DFT results

## CTe2 in Cmce, orthorhombic, at 1.5 GPa
HSE06+D3(BJ) results
mean atomic volume: 26.1 A^3/atom

## La-Ag-Zn-Al compound La4AgZn2Al in C2/m, monoclinic, R-3m order
PET-OMAD-S (machine-learned potential) results
mean atomic volume: 25.6 A^3/atom

## rock-salt SnSe in Fm-3m, cubic, started as Pmmn
r2SCAN+rVV10 results
mean atomic volume: 26.8 A^3/atom
measured: volume = 27.27 Å³/atom (diffraction)

## Cs-Rb-Bi compound Cs3Rb3Bi2 in P3m1, trigonal, +1.6% biaxial strain in the (0001) plane
PET-OMAD-S (machine-learned potential) results
mean atomic volume: 53.9 A^3/atom

## W-Mo compound W5Mo7 in P2/m, monoclinic, -2% biaxial strain in the (001) plane
EAM (force field) results
mean atomic volume: 15.5 A^3/atom

## potassium magnesium hydride K2MgH4 in I4/mmm, tetragonal
LAK results
mean atomic volume: 15.4 A^3/atom
measured: volume = 15.82 Å³/atom (diffraction)

## YTeF in P63/mmc, hexagonal, +3.6% uniaxial strain along [11-20]
r²SCAN results
mean atomic volume: 24.9 A^3/atom

## Zn2VSe4 in I-4, -1.2% biaxial strain in the (001) plane
r²SCAN results
mean atomic volume: 24.0 A^3/atom

## C7H10O5 in P1, triclinic, at 4 GPa
MACE-MPA-0+D3(BJ) (machine-learned potential) results
remark: doubtful: it relaxed to a cell whose proportions differ from the given one's by over 8%
mean atomic volume: 7.9 A^3/atom
measured: C7H10O5 (P1) at ambient pressure: volume = 8.71 Å³/atom (100 K, diffraction)

## zirconium telluride ZrTe2 in P-3m1, trigonal
r²SCAN results
mean atomic volume: 32.5 A^3/atom

## Cd2Hg2SeTe3 in P3m1, trigonal
vdW-DF3-opt2 results
mean atomic volume: 34.1 A^3/atom

## thoreaulite (Ta2SnO6)
r2SCAN+D3(BJ)-ATM results
mean atomic volume: 12.9 A^3/atom
measured: Ta2SnO6 (Cc): volume = 12.85 Å³/atom (diffraction)

## SnGe2C4Si in I-42m, tetragonal
r²SCAN results
mean atomic volume: 12.4 A^3/atom

## barium copper oxide BaCu2O2 in I41/amd, tetragonal, -3% biaxial strain in the (110) plane
rigid-ion Morse (force field) results
remark: doubtful: it relaxed to a cell whose proportions differ from the given one's by over 8%
mean atomic volume: 15.8 A^3/atom
measured: unstrained BaCu2O2 (I41/amd): volume = 16.48 Å³/atom (diffraction)

## Nb-Mn-Fe compound Nb4Mn3Fe in Pmmm, orthorhombic, +1.6% biaxial strain in the (010) plane
PET-OMat-S (machine-learned potential) results
mean atomic volume: 14.7 A^3/atom

## lithium zinc iron oxide LiZnFeO3 in C2, monoclinic
PET-OMat-S (machine-learned potential) results
mean atomic volume: 9.6 A^3/atom

## Ba-Au-Zn-Ga compound Ba2Au4Zn3Ga in P-4m2, tetragonal
PBEsol results
mean atomic volume: 22.0 A^3/atom

## GeZrF6 in Cmme
SevenNet-0+D3(BJ) (machine-learned potential) results
mean atomic volume: 13.6 A^3/atom

## Ga2SeS in P2/m, monoclinic, -0.5% uniaxial strain along [010]
PBEsol results
mean atomic volume: 21.1 A^3/atom

## yttrium indium gallium nitride Y2InGa2N5 in I4mm, tetragonal
PBEsol results
mean atomic volume: 12.3 A^3/atom

## cobalt copper oxide CoCuO4 in I41md, tetragonal, at 8 GPa
HSE06 results
mean atomic volume: 8.6 A^3/atom

## YOI in P4/nmm
r2SCAN+D3(BJ) results
mean atomic volume: 23.7 A^3/atom

## CsCaBiBr6 in P-31m
PET-OMAD-S (machine-learned potential) results
mean atomic volume: 39.1 A^3/atom

## C2H5O3Re in P21/c
rVV10 results
mean atomic volume: 10.7 A^3/atom
measured: volume = 11.16 Å³/atom (150 K, diffraction)